Simulation summary

- Ni4N (space group P-43m), biaxial ε∥ = +2%, (001) plane: DFT (PBEsol) mean density of states in a window of roughly ±0.2 eV centred on EF 0.881 states/eV per atom, total energy per atom referenced to zero strain 0.173 meV/atom, avg. in-plane stress (+ = tension) 0.162 GPa
- ordered Mo0.25W0.75 (space group Fm-3m): DFT-LDA mass per unit volume 17.61 g/cm3, average distance from each atom to its closest neighbor 2.707 Å, a-axis length 6.251 Å, average Mo-site bond length (8 nearest neighbors) 2.707 Å
- SnGeS2 (space group P4/mmm): DFT (PBE) E_form -0.3 eV atom⁻¹
- PtSnS2Se2 (space group P2/m): PBE+D3(BJ) (remark: doubtful: the gap is so narrow that the bands may be inverted) mh* (harmonic average over directions) 0.269 m₀
- ordered Ga0.75Al0.25N (space group P3m1), uniaxial strain ε = +0.8% along [0001]: LAK total energy per atom referenced to zero strain 0.777 meV/atom, stress along the uniaxial loading direction (positive for tension) 2.943 GPa
- ordered Sn0.125Ge0.125Si0.75 (space group R3m), biaxially strained by +3.6% in the (0001) plane, cell otherwise fixed: DFT (PBE) minimum optical phonon frequency ω_min at the Γ point (imaginary modes negative) 97.15 cm⁻¹
- SnHfSe4 (space group P-4m2), at 1.5 GPa: PET-OMat-S (machine-learned potential) volume 25 Å3/atom
- marcasite-type RuAs2: DFT (PBE) average electron effective mass 0.73 m₀
- W2TaZrN4 (space group R-3m): PET-OMAD-S (machine-learned potential) C11 383.6 GPa, C12 293.1 GPa, C13 271.6 GPa, C33 417.0 GPa, C44 197.8 GPa
- MnEr2B4 (space group Ibam): DFT (PBE) volume 15 Å3/atom
- Sc2InN3 (space group P-3m1), +1% biaxial strain in the (0001) plane: GW (G0W0 from PBE) calculated min. direct gap 3.235 eV
- Sn3SSe5 (space group P3m1), biaxial ε∥ = +1%, (0001) plane: PBE+D3(BJ) volume 25 Å3/atom
- NbO2 (space group I4_1/amd), biaxial ε∥ = -1.5%, (001) plane: DFT (r2SCAN) mean density of states in a window of roughly ±0.2 eV centred on EF 0.210 states/eV per atom
- tetradymite-type Bi2SeTe2 (space group R-3m): rev-vdW-DF2 minimum optical phonon frequency ω_min at the Γ point (imaginary modes negative) 38.03 cm⁻¹
- NbLi4KO5 (space group P-1): optB88-vdW calculated min. direct gap 4.109 eV
- PbHfSr2O6 (space group P4/mmm): LDA+U calculated min. direct gap 1.294 eV
- B2 ScAl (space group Pm-3m): rev-vdW-DF2 bulk modulus K 77 GPa
- GeSi5 (space group Pm), [010]–[001] shear strain: +1.2%: GFN1-xTB (tight binding) (remark: doubtful: the gap is so narrow that the bands may be inverted) mh* (harmonic average over directions) 0.308 m₀
- RuNiAl2 (space group P4/mmm), -3% biaxial strain in the (001) plane: DFT (PBE) a-axis length 2.912 Å, unit cell dimension c 5.874 Å, mass per unit volume 7.127 g/cm3, average distance from each atom to its closest neighbor 2.524 Å, minimum first-shell coordination distance d_min of Al 2.519 Å, longest Al–X distance (X = first-shell neighbor) 2.970 Å
- Ni15Cu4Ga (space group P4/mmm): DFT (PBE) volume 11 Å3/atom
- NiPt2Ge2 (space group Amm2), uniaxial strain ∥ [100]: +1%, transverse dimensions constant: DFT (PBE) mean density of states in a window of roughly ±0.2 eV centred on EF 0.436 states/eV per atom, total energy per atom referenced to zero strain 1.194 meV/atom, stress along the uniaxial loading direction (positive for tension) 2.547 GPa
- Ni2TlS2 (space group I4/mmm): PET-OMat-S (machine-learned potential) volume 19 Å3/atom [lab value: volume 18.36 Å³/atom (diffraction)]
- Sn4Ni3Co (space group R3): RPBE N(EF) 0.553 states/eV per atom
- Ti2SrBaO6 (space group Pmm2): MACE-MPA-0+D3(BJ) (machine-learned potential) volume 13 Å3/atom